Simulation summary

intermetallic MnCo3Al2 (P4/mmm)
functional: SevenNet-l3i5 (machine-learned potential)
volume: 11.5 Å³ per atom

C18H10Cl2O2Te2 (P21/c)
functional: HSE06+D3
volume: 12.7 Å³ per atom

A15 Ta3Sn, biaxial ε_∥ = -2%, (110) plane
functional: r2SCAN meta-GGA
volume: 18.3 Å³ per atom
lab value: unstrained Ta3Sn (Pm-3n): volume = 18.36 Å³/atom (diffraction)

ordered Ti0.5Zr0.5N (C2/m), -0.8% uniaxial strain parallel to [010]
functional: r2SCAN meta-GGA
volume: 10.8 Å³ per atom

manganese zinc carbide (Mn2ZnC) (R-3m)
functional: PET-OMat-S (machine-learned potential)
volume: 11.2 Å³ per atom

PbGe3SSe3 (Cm)
functional: vdW-DF2
volume: 28.7 Å³ per atom

tantalum zinc nitride (Ta3ZnN) (Cmcm)
functional: r2SCAN meta-GGA
volume: 14.1 Å³ per atom

platinum nickel silicide (Pt2Ni3Si4) (P3m1)
functional: HSE06 hybrid DFT
remark: doubtful: it relaxed to a cell whose proportions differ from the given one's by over 8%
volume: 13.8 Å³ per atom